Q: What does r2SCAN+rVV10 give for C14H16N2O2S [#2]?
A: The gap slope with pressure is -90.6 meV/GPa, the theoretical gap slope with log volume is 1.18 eV, the theoretical least direct gap slope with log volume is 0.81 eV and the hydrostatic bulk modulus is 13.0 GPa.

Task: estimate the r2SCAN+rVV10 result for SnKAs [#186].
Answer: gap slope with pressure 103 meV/GPa, theoretical gap slope with log volume -3.11 eV, theoretical least direct gap slope with log volume -2.67 eV and hydrostatic bulk modulus 30.3 GPa

Q: What does r2SCAN+U give for MnCuLa2O6 [#12]?
A: The gap slope with pressure is -37.8 meV/GPa, the theoretical gap slope with log volume is 5.80 eV, the theoretical least direct gap slope with log volume is 5.06 eV, the log moment slope with log volume is 0.17 and the hydrostatic bulk modulus is 153 GPa.

Task: estimate the r2SCAN result for TiAg2CaS4 [#121].
Answer: gap slope with pressure -52.9 meV/GPa, theoretical gap slope with log volume 2.55 eV, theoretical least direct gap slope with log volume -0.05 eV and hydrostatic bulk modulus 48.3 GPa

Q: What does r2SCAN give for Sr2PtTeO6 [C2/m]?
A: The gap slope with pressure is 37.2 meV/GPa, the theoretical gap slope with log volume is -4.48 eV, the theoretical least direct gap slope with log volume is -4.50 eV and the hydrostatic bulk modulus is 120 GPa.

Task: estimate the r2SCAN result for Zn3YN3 [#194].
Answer: gap slope with pressure 21.4 meV/GPa, theoretical gap slope with log volume -3.34 eV, theoretical least direct gap slope with log volume -3.34 eV and hydrostatic bulk modulus 156 GPa

Q: What does r2SCAN+rVV10 give for NaRbS [#129]?
A: The gap slope with pressure is 154 meV/GPa, the theoretical gap slope with log volume is -4.05 eV, the theoretical least direct gap slope with log volume is -4.37 eV and the hydrostatic bulk modulus is 26.3 GPa.

Task: estimate the r2SCAN result for barium disilicide (BaSi2) [#212].
Answer: gap slope with pressure -9.2 meV/GPa, theoretical gap slope with log volume 0.52 eV, theoretical least direct gap slope with log volume 0.52 eV and hydrostatic bulk modulus 57.0 GPa
Experiment gives BaSi2 (Pnma) a bulk modulus of 27.94 GPa (powder, high-pressure X-ray diffraction).

Q: What does r2SCAN+U give for V2TiO6 [#8]?
A: The gap slope with pressure is -9.1 meV/GPa, the theoretical gap slope with log volume is 1.26 eV, the theoretical least direct gap slope with log volume is 1.81 eV, the log moment slope with log volume is 0.40 and the hydrostatic bulk modulus is 139 GPa.

Q: What does r2SCAN+U give for AlMnBiO5 [#55]?
A: The gap slope with pressure is 1.0 meV/GPa, the theoretical gap slope with log volume is -0.18 eV, the theoretical least direct gap slope with log volume is -0.43 eV, the log moment slope with log volume is 0.49 and the hydrostatic bulk modulus is 184 GPa.

Task: estimate the r2SCAN+U result for BaLa2CoO5 [Immm].
Answer: gap slope with pressure -36.6 meV/GPa, theoretical gap slope with log volume 4.41 eV, theoretical least direct gap slope with log volume 4.30 eV, log moment slope with log volume 0.04 and hydrostatic bulk modulus 120 GPa

Q: What does r2SCAN give for BaSrCu2Se2F2 [P4mm]?
A: The gap slope with pressure is 78.7 meV/GPa, the theoretical gap slope with log volume is -4.94 eV, the theoretical least direct gap slope with log volume is -4.94 eV and the hydrostatic bulk modulus is 62.7 GPa.

Q: What does r2SCAN+rVV10 give for Zn2O2F4 [#12]?
A: The gap slope with pressure is -36.2 meV/GPa, the theoretical gap slope with log volume is 0.49 eV, the theoretical least direct gap slope with log volume is 0.47 eV, the log moment slope with log volume is 0.01 and the hydrostatic bulk modulus is 13.6 GPa.

Q: What does r2SCAN+rVV10 give for C12H9ClN4OS [P-1]?
A: The gap slope with pressure is -99.5 meV/GPa, the theoretical gap slope with log volume is 1.22 eV, the theoretical least direct gap slope with log volume is 1.24 eV and the hydrostatic bulk modulus is 12.2 GPa.

Q: What does r2SCAN+rVV10 give for TlRb2Cs3Cl6 [#12]?
A: The gap slope with pressure is -45.1 meV/GPa, the theoretical gap slope with log volume is 0.82 eV, the theoretical least direct gap slope with log volume is 0.57 eV and the hydrostatic bulk modulus is 18.2 GPa.

Q: What does r2SCAN give for HgBaO2 [#166]?
A: The gap slope with pressure is 20.4 meV/GPa, the theoretical gap slope with log volume is -0.96 eV, the theoretical least direct gap slope with log volume is 1.13 eV and the hydrostatic bulk modulus is 47.2 GPa.

Task: estimate the r2SCAN+U result for V4O13P2 [#1].
Answer: gap slope with pressure -1.6 meV/GPa, theoretical gap slope with log volume 0.17 eV, theoretical least direct gap slope with log volume 0.30 eV, log moment slope with log volume 0.21 and hydrostatic bulk modulus 111 GPa

Q: What does r2SCAN give for KHoBeF6 [P21/m] (remark: 4f levels left out)?
A: The gap slope with pressure is 85.3 meV/GPa, the theoretical gap slope with log volume is -4.33 eV, the theoretical least direct gap slope with log volume is -5.45 eV and the hydrostatic bulk modulus is 50.7 GPa.

Task: estimate the r2SCAN result for MnC4N6 [P42/mnm].
Answer: gap slope with pressure -212 meV/GPa, theoretical gap slope with log volume 3.72 eV, theoretical least direct gap slope with log volume 2.73 eV, log moment slope with log volume 0.03 and hydrostatic bulk modulus 17.5 GPa

Q: What does r2SCAN give for silica (SiO2) [#217]?
A: The gap slope with pressure is 135 meV/GPa, the theoretical gap slope with log volume is -2.68 eV and the hydrostatic bulk modulus is 19.8 GPa.
As measured, SiO2 (rutile-type (stishovite), P42/mnm) has a bulk modulus of 309.9 GPa (300 K, X-ray diffraction in diamond anvil cell).

Task: estimate the r2SCAN+U result for VAl2La3O9 [#12].
Answer: gap slope with pressure -7.7 meV/GPa, theoretical gap slope with log volume 1.58 eV, theoretical least direct gap slope with log volume 1.53 eV, log moment slope with log volume 0.16 and hydrostatic bulk modulus 204 GPa

Q: What does r2SCAN+rVV10 give for C18H16CdN14O2 [#2]?
A: The gap slope with pressure is -55.1 meV/GPa, the theoretical gap slope with log volume is 1.27 eV, the theoretical least direct gap slope with log volume is 1.32 eV and the hydrostatic bulk modulus is 23.0 GPa.

Q: What does r2SCAN give for zinc gallate (ZnGa2O4) [#74]?
A: The gap slope with pressure is 29.1 meV/GPa, the theoretical gap slope with log volume is -5.98 eV, the theoretical least direct gap slope with log volume is -5.98 eV and the hydrostatic bulk modulus is 206 GPa.
Experimentally, ZnGa2O4 (spinel, Fd-3m) has a bulk modulus of 233 GPa.

Task: estimate the r2SCAN result for ordered Ba0.5Sr0.5Al2O4 [#162].
Answer: gap slope with pressure 56.7 meV/GPa, theoretical gap slope with log volume -5.83 eV, theoretical least direct gap slope with log volume -5.83 eV and hydrostatic bulk modulus 103 GPa